Computed values

- AuCdY4Zn2 in P2/m, no. 10, 2:2 superlattice: PBEsol ΔH_f -0.49 eV per atom
- Ir2SSeSn2 in Pc, no. 7, 2:2 superlattice: M08-HX calculated band gap 3.14 eV
- germanium phosphide (GeP), two-dimensional structure, bilayer, parallel stacking, P above subsurface P: r²SCAN electron affinity (EA) 4.47 eV
- gadolinium trihydride (GdH3) in P6_3/mmc, no. 194: MACE-MPA-0 (machine-learned potential) average volume per atom 9.9 Å³/atom; vs experiment: GdH3 (P-3c1): volume = 10.13 Å³/atom (diffraction)
- Sc3Sb2Te in P-3m1: r²SCAN ΔH_f -1.22 eV per atom
- AgCdFeNiZn4 in Pmm2, no. 25, 2:2 superlattice: PBEsol average distance d_avg from Ag to the 12 nearest atoms 2.686 Å
- Co2FeMn4Pd4Pt in P1, no. 1, 2:2 superlattice: MACE-MPA-0 (machine-learned potential) (remark: not the ground state) K_0 129 GPa
- In3Ir2 in P-3m1, no. 164: LAK (remark: doubtful: it includes the strain energy of another functional's geometry) ΔH_f -0.25 eV per atom
- CsRb3Pt2Bi2Sb2 in Amm2, 1 + 1 superlattice: r²SCAN (remark: doubtful) harmonic mean of the directional hole effective masses 1.219 m0
- GaRuSc in Imma, no. 74: SevenNet-l3i5 (machine-learned potential) ΔH_f -0.61 eV per atom
- HfNbSe2Te2 in P3m1, no. 156: rVV10 ΔH_f -0.76 eV per atom
- AsCaH in R3m, no. 160: SCAN+rVV10 average volume per atom 18.9 Å³/atom
- AuCuF2S2 in P2/c, no. 13, 2:2 superlattice: HISS+SOC calculated band gap 0.00 eV
- AsHgP in Pbcm, no. 57, 2:2 superlattice: HSE06 calculated band gap 0.00 eV
- Mn2CoRhZn4 in P4/mmm, 1 + 1 superlattice: HSEsol N(E) within ~0.4 eV of E_F 0.283 states/eV per atom, spin polarisation in the vicinity of the Fermi level -23.81 %, largest atomic spin magnetic moment 4.205 Bohr magnetons
- CaCoGeRuSi in P4mm, no. 99, 2:2 superlattice: SevenNet-l3i5 (machine-learned potential) average volume per atom 16.9 Å³/atom